[RPBE] PbSeSn2Te2 in P3m1, (11-20) slab, film 6.6 angstroms in thickness: electron affinity = 3.88 eV
[DFT (PBE)] N2SiZn in R3m, neutral missing Zn atom, 28-atom simulation cell (remark: doubtful: the moment doesn't fit the electron count, so bands are partly filled on this k-mesh): calculated widest gap near the Fermi level = 0.842 eV, calculated gap between filled and empty levels = 0.000 eV
[DFT-LDA] CdHgSTe in P3m1: energy of formation = -0.31 eV/atom
[HSE06 hybrid DFT] Ga3In3S3SeTe2, nanosheet: calculated band gap = 2.84 eV
[PBE+D3(BJ)] In2Ga2Se3Te in P3m1, P substituting for Se (site 3 of 3), 16.7% P: lattice constant a = 3.949 Å, lattice constant c = 16.14 Å, mean distance from the doped site to its 3 nearest neighbours = 2.533 Å, change in volume per atom = -3.101 %
[DFT (PBE)] Ba2Cs in P6_3/mmc (remark: doubtful: it includes the strain energy of another functional's geometry): energy of formation = 0.21 eV/atom
[DFT (PBE)] Ga4Al3As7 in Cm, Be substituting for Al (site 2 of 3), 1 in 6: calculated widest gap near the Fermi level = 0.886 eV, calculated gap between filled and empty levels = 0.000 eV
[DFT (PBE)] HfNbTe6Zr in Cm (remark: doubtful: it includes the strain energy of another functional's geometry): energy of formation = -0.68 eV/atom
[r2SCAN meta-GGA] AlAsBiIn in Pm, neutral Bi-on-In antisite (site 1 of 2), 32-atom simulation cell: mean outward shift of the defect site's first shell of neighbours = 0.154 Å, largest shift of a host atom = 0.304 Å
[r2SCAN meta-GGA] NaCl-type AgCl, (110) slab, film 3.9 angstroms in thickness: surface energy = 0.34 J/m2
[HSE06@PBE] Ge4Si in C2/m, (001) slab, H-terminated 5.5 Å slab: calculated smallest direct gap = 2.757 eV; vs expt.: Si0.2Ge0.8 (hexagonal (lonsdaleite, 2H) random alloy, P63/mmc): band gap 0.57 eV (nanostructure, 4 K, photoluminescence)
[PET-OMat-S (machine-learned potential)] La2Sn3Zn6 in P-62m: elastic constant C44 = 30.97 GPa, highest zone-centre vibration of the computed cell = 219.4 cm⁻¹, Poisson's ratio (Hill average) = 0.294, longitudinal speed of sound in a polycrystal = 3.790 km/s, transverse speed of sound in a polycrystal = 2.046 km/s, elastic Debye temperature = 241.0 K
[PET-OMat-S (machine-learned potential)] Al4PAs3 in Pmm2, neutral As-on-P antisite, 32-atom cell, from the pure elements: defect formation energy = 0.28 eV
[DFT (PBEsol)] BaBiLi in P-6m2, (11-20) slab, film 12.1 angstroms in thickness: electron affinity = 2.92 eV
[DFT (PBEsol)] t-LaO4V: energy of formation = -3.12 eV/atom
[HSE06 hybrid DFT] WMoS4 in P-6m2, neutral S vacancy (next to 3 W), 24-atom cell: calculated widest gap near the Fermi level = 0.995 eV, calculated gap between filled and empty levels = 0.995 eV; vs expt.: undoped WMoS4 (alloy, P63/mmc): band gap 1.4 eV (photoluminescence at ambient conditions)